Calculated properties

K2BaCrCl6 in P-1 was studied in r2SCAN+rVV10, where its magnetic moment per atom equals 0.00 μB per atom.
Within GGA-PBE, Pd3Pb2S2 in Pmna, No. 53 is found to have a calculated band gap E_g of 0.00 eV.
Within G₀W₀@r2SCAN, Ga2Al4O9 in P-3c1 (start: r²SCAN) is found to have a lowest direct QP gap from one-shot GW starting from r2SCAN of 7.88 eV and an energy difference between the lowest direct and fundamental quasiparticle gaps (G₀W₀, r²SCAN starting point) of 0.05 eV.
LaCu2Sn2 in P4/nmm, No. 129 was studied in r²SCAN, where its magnetic moment per atom equals 0.00 μB per atom.
Within r²SCAN, HgFe2S4 in I-42m, No. 121 is found to have a largest site-resolved magnetic moment of 3.42 Bohr magnetons, a net magnetization of 0.00 T and an energy change from FM to the most stable non-FM ordering of -480 meV per magnetic atom.
Ba2YFe3O8 in P4/mmm was studied in r²SCAN, where its largest site-resolved magnetic moment equals 3.71 Bohr magnetons, its net magnetization equals 0.00 T and its energy change from FM to the most stable non-FM ordering equals -310 meV per magnetic atom. Experimentally, Ba2YFe3O8 (P4/mmm) has an ordered moment of 3.49 μB (for Fe, 295 K, neutron powder diffraction).
WCl3 in P63/mcm, No. 193 was studied in r2SCAN+U+rVV10, where its largest site-resolved magnetic moment equals 1.83 Bohr magnetons and its net magnetization equals 0.00 T.
Within r2SCAN+rVV10, LuPS4 in P21/c, No. 14 is found to have a magnetic moment per atom of 0.00 μB per atom.
Ba2Sr2Cu2Fe2O9 in P4/mmm, No. 123 was studied in r²SCAN, where its largest site-resolved magnetic moment equals 3.47 Bohr magnetons, its net magnetization equals 0.00 T and its energy change from FM to the most stable non-FM ordering equals -153 meV per magnetic atom.
Ba3Lu2O5Te in P4/mmm was studied in GGA-PBE, where its calculated band gap E_g equals 2.09 eV.
Within r²SCAN, LiUSbO6 in R3, No. 146 is found to have a shear modulus of 68 GPa and a modulus of elasticity in tension of 164 GPa.
Ti3Fe4Ge4 in Immm was studied in r²SCAN, where its magnetic moment per atom equals 0.00 μB per atom.
CrVO2 in P2/c was studied in r2SCAN+U, where its mass density equals 4.70 g/cm3 and its decomposition energy (negative if stable) equals 157 meV per atom.
NaLiGaSb in F-43m, No. 216 was studied in HSE, where its formation energy equals -0.30 eV atom⁻¹.
Within r²SCAN, Sr2MnSiF2 in P63/mmc, No. 194 is found to have an average volume per atom of 20.9 Å³/atom.
Within r²SCAN, monoclinic ScOF is found to have an average volume per atom of 11.4 Å³/atom. In the lab, it shows a volume of 11.46 Å³/atom (diffraction).
HoZnPO in R-3m, No. 166 was studied in GGA-PBE (remark: 4f moments left out), where its magnetic moment per atom equals 0.00 μB per atom.
Within r2SCAN+rVV10, K2OsO2(OH)4 in I4mm, No. 107 is found to have a magnetic moment per atom of 0.00 μB per atom.
Within r2SCAN+rVV10, Cu(OH)Cl in P21/c, No. 14 is found to have a formation energy of -0.92 eV atom⁻¹.
Within r²SCAN, Li2MnSn in F-43m, No. 216 is found to have a formation energy of -0.32 eV atom⁻¹.
Within HSE, K3BP2 in Immm, No. 71 is found to have a calculated band gap E_g of 2.23 eV.
KCr(SO4)2 in P-3, No. 147 was studied in r2SCAN+U, where its mass density equals 2.98 g/cm3.
BaY2F8 in C2/m, No. 12 was studied in HSE, where its average volume per atom equals 14.1 Å³/atom.
Within r²SCAN, LiAg2NbSe4 in P-42m, No. 111 is found to have an average volume per atom of 29.9 Å³/atom.
Within r²SCAN, Ba2Sb in P4/nmm is found to have a formation energy of -1.08 eV atom⁻¹.
Within r²SCAN, Mn4Ni3Be3Si2 in P-6m2, No. 187 is found to have a magnetic moment per atom of 0.00 μB per atom.
Within r²SCAN, Zn2AlCr3O8 in R-3m, No. 166 is found to have a magnetic moment per atom of 0.00 μB per atom.
Within r²SCAN, LiCoSbO4 in Imma, No. 74 is found to have an average volume per atom of 11.0 Å³/atom.
Within r²SCAN, PbMg2I6 in P-3m1, No. 164 is found to have an electronic contribution to the dielectric constant from r2SCAN of 4.84.
EuGe in Cmcm, No. 63 was studied in r2SCAN+rVV10, where its magnetic moment per atom equals 3.58 μB per atom.
TlCrSe2 in R3m, No. 160 was studied in r²SCAN, where its formation energy equals -0.72 eV atom⁻¹.
LiMnGeF7 in P2, No. 3 was studied in HSE, where its calculated band gap E_g equals 3.85 eV.